Computed values

The (11-20) surface of BaMgBiH (P3m1, no. 156) (4.8 Å thick film) was studied in MS-PBEl, where its calculated energy gap equals 1.19 eV. The (100) surface of LaRhSiN (P4/nmm, no. 129) (7.9 Å thick film) was studied in DFT-PBEsol, where its calculated energy gap equals 0.00 eV. In3Ga3P2Sb2As2 (C2, no. 5) was studied in DFT-r2SCAN, where its calculated energy gap equals 0.34 eV. The (0001) surface of RhCo3 (P63/mmc) (4.1 Å film) was studied in DFT-HSE06, where its calculated energy gap equals 0.00 eV. Within DFT-HSE06, the (010) surface of InAlPSb (Cc, no. 9) (17.0 Å thick film) is found to have a calculated energy gap of 1.50 eV. YScCu2 (P4/mmm) was studied in r²SCAN-L, where its calculated energy gap equals 0.00 eV. Within HSE12s, the (010) surface of SbAlTe3 (P2_1/m, no. 11) (4.0 Å thick film) is found to have a calculated energy gap of 2.25 eV. An atomically thin sheet of InSbS3 (C2/m, no. 12) (1L) was studied in DFT (LDA), where its calculated energy gap equals 1.14 eV. Within HISS, Au3Al3SeS5 (Cm) is found to have a calculated energy gap of 2.69 eV. Within r²SCAN+D3(BJ), an atomically thin sheet of NbCoTe2 (Cmce, no. 64) (1L) is found to have a calculated energy gap of 0.00 eV. Within sX-LDA, Ga3AlBAs5 (Imm2, no. 44) is found to have a calculated energy gap of 0.97 eV. Within DFT-HSE06, Ba3Lu4O9 (R32, no. 155) is found to have a calculated energy gap of 4.79 eV. Experiment gives Ba3Lu4O9 (R3) a band gap of 5.64 eV (powder, diffuse reflectance). Within HSEsol, a film with its surfaces parallel to the (11-20) planes of SrGeF (≈8-Å-thick layer, indices in the ordered crystal's lattice basis) is found to have a calculated energy gap of 0.70 eV. SnSSe (Pccm, no. 49) was studied in HSE06+D3(BJ), where its calculated energy gap equals 2.63 eV. In the lab, SnSSe (alloy, P-3m1) shows a band gap of 1.59 eV (nanostructure, diffuse reflectance). HfZr3CN3 (P4mm) was studied in BEEF-vdW, where its calculated energy gap equals 0.00 eV. Within r²SCAN+SOC, CaZnGe (P6_3/mmc, no. 194) is found to have a calculated energy gap of 0.00 eV. Within DFT-PBEsol, the (010) surface of YWO4 (C2/c, no. 15) (16.4 Å thick film) is found to have a calculated energy gap of 0.00 eV. Within DFT-HSE06, the (11-20) surface of KHBr2 (P63/mmc) (12.8 Å film) is found to have a calculated energy gap of 5.50 eV. Within DFT-r2SCAN, LaRuNiAs2 (P4/nmm, no. 129) is found to have a calculated energy gap of 0.00 eV. The (010) surface of ordered In0.5Ga0.5S (P2_1/m, no. 11) (7.3 Å thick film) was studied in HISS, where its calculated energy gap equals 2.55 eV. A (100) film of K2NaScF6 (about 12 Å thick, with Cl for the outermost F) was studied in DFT-HSE06, where its calculated energy gap equals 5.80 eV. Cd2Si2As3P (C2, no. 5) was studied in r²SCAN+D4, where its calculated energy gap equals 1.38 eV. Within N12-SX, the (100) surface of Mg2C3 (magnesium sesquicarbide) (C2/m, no. 12) (18.6 Å thick film) is found to have a calculated energy gap of 1.64 eV. Within WC, the (001) surface of Pd2AuCu2 (C2/m, no. 12) (4.3 Å thick film) is found to have a calculated energy gap of 0.00 eV.